Crystal; Space group; System; Method; Remark; Result; experimental value
NiSr₃As₂O₉; P-3m1; at the lattice parameters of Sr₃NiSb₂O₉; r2SCAN; -; "density of states N(E) averaged over approximately E_F ± 0.4 eV 0.327 states/eV per atom; spin polarization around the Fermi energy -21.79 %; largest local magnetic moment (spin contribution) 1.714 μ_B"; -
Sn₂ZrBaO₇; C2; -; DSH; -; calculated energy gap 5.53 eV; -
Ta4CoCu3Al4; Amm2; at 20 GPa; MS-PBEl; -; density of states N(E) averaged over approximately E_F ± 0.4 eV 0.659 states/eV per atom; -
TiMnCl₆; R-3; strained +2.25% in shear between [11-20] and [0001]; HLE17; -; magnetic moment per atom 0.62 μB per atom; -
PdCoO₃; R-3; -; LDA; -; density of states N(E) averaged over approximately E_F ± 0.4 eV 0.675 states/eV per atom; -
IrNi5; P-62m; -0.75% biaxial strain in the (0001) plane; PBEsol+DMFT; -; calculated energy gap 0.00 eV; -
Pd₂Nb; Immm; -; r2SCAN+SOC; -; calculated energy gap 0.00 eV; -
Fe₃MgO₄; Pm-3m; parallel spin configuration; WC; -; "density of states N(E) averaged over approximately E_F ± 0.2 eV 0.650 states/eV per atom; spin polarization around the Fermi energy -99.38 %; largest local magnetic moment (spin contribution) 3.417 μ_B"; -
Pb₂TiSrO₆; P4mm; -; HSEsol; -; calculated direct band gap 2.638 eV; -
Hg₄SSe₂Te; R3m; biaxially strained by +1.5% in the (10-10) plane; r2SCAN; doubtful: the k-mesh, or the interpolation on it, may be too coarse; minimum first-shell coordination distance d_min of Te 2.800 angstrom; -
Zn₄AuAgPt₆; I4/mmm; -; PET-OMat-S (machine-learned potential); -; "polycrystalline shear modulus in the Voigt-Reuss-Hill approximation 50.76 GPa; VRH-averaged elastic modulus E 138.4 GPa; elastic modulus C11 225.7 GPa; elastic modulus C12 132.9 GPa; elastic modulus C13 153.4 GPa; elastic modulus C33 192.6 GPa"; -
Ni2AuZn; P4/mmm; at 7.5 GPa; MVS; -; "density of states N(E) averaged over approximately E_F ± 0.2 eV 0.802 states/eV per atom; average electron speed at the Fermi level 3.034 10⁵ m/s; spin polarization around the Fermi energy -74.05 %; largest local magnetic moment (spin contribution) 0.371 μ_B"; -
β-PbO₂; P4₂/mnm; biaxially strained by +3% in the (001) plane; CHGNet 0.3.0 (machine-learned potential); -; "strain-induced change in total energy 8.176 meV/atom; mean biaxial stress (tension positive) 2.604 GPa"; -
Ni₄Pt₄Fe; I4/mmm; -; PBEsol+DMFT; -; "largest paramagnetic-state d-shell local moment at long times 2.745 μ_B; maximum instantaneous local moment of a d shell 2.928 μ_B"; -
Cu₅NiCo₄; Cm; biaxially strained by -1.2% in the (100) plane; PBEsol; -; "cell parameter a 9.264 angstrom; unit-cell parameter b 2.421 angstrom; length of lattice vector c 9.579 angstrom; ρ 9.475 g/cm3; average nearest-neighbor distance ⟨d_NN⟩ 2.406 angstrom; minimum first-shell coordination distance d_min of Ni 2.421 angstrom"; -
CuNi₆Ru; P4/mmm; -; OFR2; -; magnetic moment per atom 0.37 μB per atom; -
Mg₃STe₂; Imm2; -; HSE06; -; calculated energy gap 2.84 eV; -
ZrSnPtS6; P3m1; +0.5% biaxial strain in the (0001) plane; ωB97X; -; calculated energy gap 5.82 eV; -
AlGaMn₄; Cmmm; -; r2SCAN; -; "cell parameter a 3.930 angstrom; unit-cell parameter b 8.807 angstrom; length of lattice vector c 3.930 angstrom; ρ 7.726 g/cm3; average nearest-neighbor distance ⟨d_NN⟩ 2.399 angstrom"; -
Pd₄MgSr₂Sb₃; P-4m2; -; r2SCAN; -; average volume per atom 22.8 Å^3/atom; -
H₄GeNI₃; R3; -; rev-vdW-DF2; doubtful: it relaxed to a cell whose proportions differ from the given one's by over 8%; "hole eff. mass (directional harmonic avg.) 0.190 m0; polycrystalline shear modulus in the Voigt-Reuss-Hill approximation 5.91 GPa; VRH-averaged elastic modulus E 15.12 GPa; elastic modulus C11 29.80 GPa; elastic modulus C12 12.22 GPa"; -
Mg₂SrO₃; Immm; -; PBEsol; -; hole eff. mass (directional harmonic avg.) 0.856 m0; -
RuPt; P4/mmm; +2.25% shear strain between [001] and [100]; PET-OMAD-S (machine-learned potential); without LO-TO splitting; highest optical phonon frequency at Γ 210 cm⁻¹; -
C₆H₆In₂F₂S₄; P-1; 1 GPa; LDA; -; average electron effective mass 0.69 m0; -
Nb2W3TiC6; P4mm; -; SG4; -; average volume per atom 10.4 Å^3/atom; -
In₂CuAgNi₂; P-6m2; -; LDA; -; enthalpy of formation 0.08 eV atom⁻¹; -
WNbSSe3; C2/m; -; r2SCAN+D3(BJ); -; enthalpy of formation -0.86 eV atom⁻¹; -
ZnAg₂SiO₄; Pc; biaxially strained by +0.8% in the (001) plane; PBEsol; -; average volume per atom 12.9 Å^3/atom; unstrained ZnAg2SiO4 (Pc): volume 12.98 Å³/atom (diffraction)
NaGaCl3Br; Cc; -; HSE06; doubtful: it includes the strain energy of another functional's geometry; total energy with respect to the P1-ordered phase -2.654 meV/atom; -
sanmartinite (WZnO₄); -; +2% uniaxial deformation along [001]; HSE06; -; average volume per atom 11.2 Å^3/atom; unstrained WZnO4 (P2/c): volume 11.07 Å³/atom (293 K, diffraction)
GaCo₆MgC₂; Fm-3m; -1.5% uniaxial deformation along [111]; BEEF-vdW; -; "density of states N(E) averaged over approximately E_F ± 0.2 eV 0.645 states/eV per atom; spin polarization around the Fermi energy -41.62 %; largest local magnetic moment (spin contribution) 0.217 μ_B"; -
ZnHg₃STeSe₂; Amm2; -; B1WC; -; average volume per atom 27.4 Å^3/atom; -